Simulation summary

Formula & Space group & Case & Method & Remark & Result & experiment \\
\hline
α-AuF$_6$O$_2$ & - & at p = 2 GPa & r2SCAN+D3(BJ) & doubtful: the cell may not be fully relaxed & cell parameter a 4.678 Å; length of lattice vector b 4.820 Å; c-axis length 4.919 Å & AuF6O2 (P-1): a = 4.933, b = 4.973, c = 5.006 Å (diffraction, on the paper's own axes) \\
AgCl$_6$Cs$_2$Sc & #225 & - & GGA-PBEsol & - & computed band gap 3.2 eV & - \\
monoclinic CoGe & - & (001) plane strained biaxially by +1.2% & PET-OMAD-S (machine-learned potential) & - & V/N 13 Å3/atom & - \\
C$_4$CrNbTi$_6$ & #187 & - & GGA-PBE & - & formation energy -0.6 eV atom⁻¹ & - \\
NaS$_6$Sr$_2$Ta & #225 & - & PW91 & - & near-Fermi-level density of states (DOS, window half-width ≈ 0.2 eV) 0.767 states/eV per atom & - \\
InN & - & +2.4% equibiaxial strain in (0001), other strain components zero & GGA-PBE & without LO-TO splitting & highest phonon wavenumber at q = 0 (without LO–TO splitting) 508 cm^-1 & InN (F-43m): highest zone-centre phonon = 457 cm⁻¹ (film, Raman scattering) \\
GaAlNBi & Pmm2 & - & r2SCAN meta-GGA & - & formation energy -0.1 eV atom⁻¹ & - \\
LaNi$_2$ & #191 & lattice parameters set to LaAg$_2$ values & CHGNet 0.3.0 (machine-learned potential) & without LO-TO splitting & highest phonon wavenumber at q = 0 (without LO–TO splitting) 99 cm^-1 & - \\